First-principles data

Within DFT-PBEsol, a 2D sheet of ordered InSe0.5S0.5 (+1.2% in-plane biaxial strain) (remark: without LO-TO splitting) is found to have a highest phonon wavenumber at q = 0 (without LO–TO splitting) of 266 1/cm. Within GFN1-xTB (tight binding), carborundum (SiC) [P3m1] (remark: without LO-TO splitting) is found to have a highest phonon wavenumber at q = 0 (without LO–TO splitting) of 830 1/cm. When SiC (3C (zinc blende), F-43m) is measured, the highest zone-centre phonon is 797.5 cm⁻¹ (292 K, FTIR reflectance).